Calculated properties

[N12] In4AsPBi2 [I-4, #82], +1.5% biaxial strain in the (001) plane (remark: without LO-TO splitting): highest-frequency Γ mode without LO–TO splitting = 285 cm-1
[r2SCAN] palladium silicide [Immm, #71], on the lattice of Cu2Si: nearest-neighbor distance averaged over all atoms = 2.451 Å, ⟨d⟩ from the Pd site to its 12 NNs = 2.571 Å
[SCAN] SiGe3S4Se4 [Imm2, #44]: CBM effective mass = 0.26 mₑ
[HSE06] titanium vanadium carbide (TiV2C2) [C2/m, #12]: near-Fermi-level density of states (DOS, window half-width ≈ 0.4 eV) = 0.295 states/eV per atom
[r2SCAN] K2BeGeTe4 [I-4], +2% biaxial strain in the (001) plane (remark: without LO-TO splitting): highest-frequency Γ mode without LO–TO splitting = 420 cm-1
[r2SCAN+rVV10] Cd2Pb2SeTe3 [Pm, #6]: hole effective mass mh* harmonically averaged over directions = 0.653 mₑ
[r2SCAN+rVV10] indium monotelluride [C2/m, #12]: theoretical Eg = 1.0 eV; vs expt.: InTe (tetragonal TlSe-type, I4/mcm): band gap 0.4 eV (77 K, scanning tunnelling spectroscopy)
[HSE06] RbFeSe2 [I-4m2] (remark: not the ground state; doubtful: it relaxed to a cell whose proportions differ from the given one's by over 8%): atomic volume = 29 Å^3/atom
[r2SCAN] calcium titanate [R-3, #148], on the lattice of CaZrO3: static dielectric constant ε0 = 28; vs expt.: unstrained CaTiO3 (perovskite, Pnma): static permittivity 165 (298 K)
[PBEsol+DMFT] Ti2VC3 [P-3m1]: theoretical Eg = 0.0 eV
[PET-MAD-S 1.6 (machine-learned potential)] ZnSiN2 [P3m1]: elastic modulus C44 = 83.22 GPa, Poisson's ratio from the Hill-averaged bulk and shear moduli = 0.262, longitudinal wave speed cL in a polycrystal = 8.196 km s⁻¹, transverse elastic wave velocity in the polycrystal = 4.656 km s⁻¹, Debye temperature from elastic constants = 705.3 K
[HSE06] intermetallic Ru2Pt [I4/mmm, #139]: near-Fermi-level density of states (DOS, window half-width ≈ 0.2 eV) = 0.668 states/eV per atom, mean magnitude of the group velocity on the Fermi surface = 6.881 10⁵ m/s
[PET-MAD-S 1.6 (machine-learned potential)] hafnium zirconium vanadium germanide (HfZr3V4Ge4) [I4mm, #107] (remark: without LO-TO splitting): highest-frequency Γ mode without LO–TO splitting = 298 cm-1
[rVV10] PtNa2I4Br2 [P-1, #2]: atomic volume = 33 Å^3/atom
[HSE06] Zn2Rb2PAs [P-6m2, #187]: theoretical Eg = 1.1 eV
[PBEsol] dicopper tin trisulfide [Cc, #9], +1% uniaxial strain along [001]: theoretical Eg = 0.0 eV